Calculated properties

GGA-PBEsol predicts that CaSi2Tl2 in P4mm, No. 99 (+1% (110) biaxial strain) has a lattice constant a of 4.494 Å, a lattice constant c of 7.165 Å, a density of 5.796 g/cm³, a mean distance to the nearest neighbour of 2.842 Å, a shortest distance from Si to its first shell of neighbours of 2.751 Å and a longest distance from Si to its first shell of neighbours of 3.268 Å.
GW (G0W0 from PBE) predicts that Li5O5Ta in C2/m, No. 12 has a calculated band gap of 5.83 eV.
LDA predicts that L10 PtZn in P4/mmm (-1% biaxial strain in the (001) plane) (remark: doubtful) has a mean in-plane stress, positive in tension of -1.866 GPa.
GGA-PBEsol gives NbMo3As4 in Pm a density of states within about 0.2 eV of the Fermi level of 0.588 states/eV per atom.
revTPSS gives ordered In1.5Al0.5O3 in R3, No. 146 (remark: doubtful: it includes the strain energy of another functional's geometry) an energy of formation of -1.92 eV/atom.
LAK gives AgLaOS in P3m1, No. 156 (remark: doubtful: this method may have relaxed the cell to another structure than the given one) a volume of 23.1 Å³/atom. Experiment gives AgLaOS (P4/nmm) a volume of 18.74 Å³/atom (diffraction).
GGA-PBEsol gives InMg2Pd in F-43m, No. 216 a volume of 18.0 Å³/atom.
r²SCAN predicts that N2NaNb in R-3m, No. 166 (+1% (0001) biaxial strain) has an energy relative to the unstrained cell of 3.483 meV/atom and a mean in-plane stress, positive in tension of 4.801 GPa.
optB86b-vdW gives α-Bi2Mg3 (remark: without LO-TO splitting) a top optical phonon of 230 cm-1.
MACE-MPA-0 (machine-learned potential) gives Fe3Co3Si2 in R3m a volume of 11.1 Å³/atom.
GGA-PBEsol predicts that BeHg3S3Te in Pmm2, No. 25 has a density of states within about 0.2 eV of the Fermi level of 0.347 states/eV per atom.
GGA-PBEsol predicts that a 2D sheet of MoSe2 (in-plane uniaxial ε = -2.4%, ⊥ shortest lattice translation) has an electron affinity of 3.77 eV.